Calculated properties

According to MN12-SX, a sulfur dopant on a selenium site in AlGa3SeTe5 in Cm (1 of 5 replaced) has a theoretical widest DOS gap near the Fermi level E_F of 1.276 eV and a theoretical occupied-unoccupied gap of 1.276 eV.
At the DD-r2SCANH level, a selenium dopant on an iodine site (site 4 of 5) in Cs2Hg3I8 in P1 (1 of 16 replaced) (remark: doubtful) shows a theoretical widest DOS gap near the Fermi level E_F of 1.747 eV and a theoretical occupied-unoccupied gap of 1.747 eV.
According to r2SCAN+rVV10, a selenium dopant on a phosphorus site (4-fold site) in AlCa3Na3P4 in P63mc (1 of 16 replaced) has a theoretical widest DOS gap near the Fermi level E_F of 1.468 eV and a theoretical occupied-unoccupied gap of 0.000 eV.
At the DD-r2SCANH level, TeZn in P6422 shows a theoretical widest DOS gap near the Fermi level E_F of 1.437 eV and a theoretical occupied-unoccupied gap of 1.437 eV. When TeZn (F-43m) is measured, the band gap is 2.26 eV (298 K).
According to HSE06, an aluminum dopant on a zinc site in hardystonite (Ca2O7Si2Zn) (1 of 4 replaced) has a theoretical widest DOS gap near the Fermi level E_F of 5.707 eV and a theoretical occupied-unoccupied gap of 0.000 eV.
According to HSE06, a phosphorus dopant on an antimony site in Al4As3Sb in Amm2 (1 of 4 replaced) has a theoretical widest DOS gap near the Fermi level E_F of 1.634 eV and a theoretical occupied-unoccupied gap of 1.634 eV.
According to HSE06, a neutral zinc antisite on the mercury site (site 2 of 2) in Cd3Hg2S8Zn3 in P3m1 (supercell size: 48 atoms) has a theoretical widest DOS gap near the Fermi level E_F of 1.689 eV and a theoretical occupied-unoccupied gap of 1.689 eV.
According to LDA, GaN8ScY6 in P2/m has a theoretical widest DOS gap near the Fermi level E_F of 0.215 eV and a theoretical occupied-unoccupied gap of 0.215 eV.
At the HSE06 level, a silicon dopant on an antimony site in FrNa2S4Sb in I-42m (1 of 4 replaced) shows a theoretical widest DOS gap near the Fermi level E_F of 2.643 eV, a theoretical occupied-unoccupied gap of 0.000 eV, a total spin magnetic moment of the cell of 1 μB and a largest single-site spin moment (m_max) of 0.157 μB.
According to HSE06, a calcium dopant on a barium site in BaCdO7P2 in P-1 (1 of 4 replaced) has a theoretical widest DOS gap near the Fermi level E_F of 5.705 eV and a theoretical occupied-unoccupied gap of 5.705 eV.
According to r2SCAN, a strontium dopant on a rubidium site in Ag2HfRb2S4 in C222 (1 of 8 replaced) has a theoretical widest DOS gap near the Fermi level E_F of 2.103 eV and a theoretical occupied-unoccupied gap of 0.000 eV.
According to HSE06, the neutral titanium vacancy (next to 1 F and 5 O) in F2O9Pb2Ti4 in C2/m (supercell size: 34 atoms) has a theoretical widest DOS gap near the Fermi level E_F of 1.178 eV, a theoretical occupied-unoccupied gap of 0.884 eV, a total spin magnetic moment of the cell of 2 μB and a largest single-site spin moment (m_max) of 0.802 μB. Measurements on undoped F2O9Pb2Ti4 (C2/m) find an optical gap of 3.0 eV (at an unstated temperature, by diffuse reflectance spectroscopy).
According to DSH, Cs2I4InRb in P2/m has a theoretical widest DOS gap near the Fermi level E_F of 4.936 eV and a theoretical occupied-unoccupied gap of 4.936 eV.
At the r2SCAN+rVV10 level, the neutral indium vacancy (site 2 of 2) in Al5As3In2P4 in R3m (supercell size: 42 atoms) (remark: doubtful) shows a theoretical widest DOS gap near the Fermi level E_F of 0.344 eV.
According to r2SCAN+rVV10, a neutral oxygen interstitial in Al2GeO9Ti2 in C2/m (supercell size: 56 atoms) (remark: doubtful: the cell isn't fully relaxed) has a theoretical widest DOS gap near the Fermi level E_F of 2.726 eV and a theoretical occupied-unoccupied gap of 2.726 eV.
At the rVV10 level, CrPSe4 in P-1 shows a theoretical widest DOS gap near the Fermi level E_F of 0.364 eV and a theoretical occupied-unoccupied gap of 0.364 eV.